vdW-DF-cx run on orthorhombic HfGeTe4 (space group No. 36) finished: volume per atom = 28.5 Å³/atom [measured: volume = 29.03 Å³/atom (290 K, diffraction)]
r2SCAN run on orthorhombic Ca4N2S (space group No. 62) finished: formation energy = -1.42 eV per atom
r2SCAN run on (001)-oriented tetragonal UCoGa5 surface (space group No. 123) finished: specific surface energy = 1.41 J m⁻²
RPBE run on hexagonal HoMn6Sn4Ge2 (space group No. 191) (remark: on (0001)) finished: Cdl (RPBE) = 16.1 μF/cm², RPBE potential of zero charge U_PZC = -0.26 V
r2SCAN run on orthorhombic Zn2BeO3 (space group No. 44) (remark: no self-trapped carrier was found) finished: energy gain upon hole self-trapping = 0.00 eV
a search for hops corrected in HSE06 (with a learned potential, which alone relaxed some or all structures) run on Mn2GeO4 (space group Pnma), ion: Cu, by: interstitial, directions: 1 finished: copper interstitial migration energy along the most favorable pathway (HSE06) = 0.973 eV
r2SCAN run on Sn2MoO6 (space group P42/mnm) finished: volume per atom = 11.9 Å³/atom
r2SCAN+U run on Ba7Ca2Mn3V2O20 (space group R-3m) finished: formation energy = -2.88 eV per atom
r2SCAN+rVV10 run on orthorhombic Ac2AsTe (space group No. 59), neutral Te vacancy (V_{Te}) finished: vacancy-induced change in total magnetic moment = 0.00 μB
r2SCAN run on monoclinic Na2MgSiO4 (space group No. 7) finished: formation energy = -2.67 eV per atom
PBEsol run on LiPr2Ir2 (space group Immm) finished: D_calc = 10.66 g/cm3, energy above the convex hull of competing phases = 8 meV/atom, electronic density of states at the Fermi level N(EF) = 0.54 per eV per atom
HSE06 run on orthorhombic InGa2N3 (space group No. 36) finished: theoretical E_gap = 2.20 eV